## germanium monosulfide, sheet
HSE06@PBE results
electron affinity: 3.05 eV

## ilmenite-type sodium bismuthate (11-20), slab thickness = 11.2 Å
DFT (PBEsol) results
electron affinity: 5.99 eV

## chalcopyrite CuAlS2 (I-42d), (110) surface, 5.7 Å film
DFT (PBE) results
electron affinity: 4.57 eV

## zinc-blende GaN (F-43m), (110) surface, 9.7 Å film
BLYP results
electron affinity: 4.13 eV
observed: GaN (P63mc): electron affinity = 4.11 eV

## Si2CN4 (100) (Aea2, no. 41), slab thickness = 13.8 Å
DFT (PBE) results
electron affinity: 2.84 eV

## wurtzite magnesium telluride (10-10), slab thickness = 15.8 Å
r²SCAN+D4 results
electron affinity: 2.98 eV

## Zn2GeS4 (I-42m), (101) surface, 4.7 Å film
DFT-LDA results
electron affinity: 3.78 eV

## β-gallium oxide (100) (C2/m, no. 12), slab thickness = 11.9 Å
PBE+D3(BJ) results
electron affinity: 4.96 eV
observed: electron affinity = 4 eV (single crystal, (100) face, photoemission spectroscopy)

## zinc-blende InP (F-43m), (110) surface, 8.2 Å film
DFT-LDA results
electron affinity: 4.19 eV
observed: electron affinity = 4.38 eV (single crystal, (110) face, photoelectric threshold minus gap)

## ordered Hg0.5Zn0.5F2 (100) (Cmmm, no. 65), slab thickness = 10.5 Å
PBEsol+D3(BJ) results
electron affinity: 5.73 eV

## indium nitride (10-10), slab thickness = 12.4 Å
rev-vdW-DF2 results
electron affinity: 5.21 eV
observed: InN (P63mc): electron affinity = 5.8 eV (approximate)

## WMoO4 (Cm), sheet, 3 layers
PBE+D3(BJ) results
electron affinity: 5.39 eV

## beta-germanium nitride (0001), slab thickness = 7.7 Å
DFT (PBE) results
electron affinity: 5.18 eV

## Bi2S3 (R-3m), sheet, 1 layer
rev-vdW-DF2 results
electron affinity: 5.50 eV

## PtPdSe2S2 (001) (P21/c, no. 14), slab thickness = 8.4 Å
DFT-LDA results
electron affinity: 4.94 eV

## Ga2Al2N3As (Cm), (010) surface, 5.1 Å film
DFT (PBEsol) results
electron affinity: 4.15 eV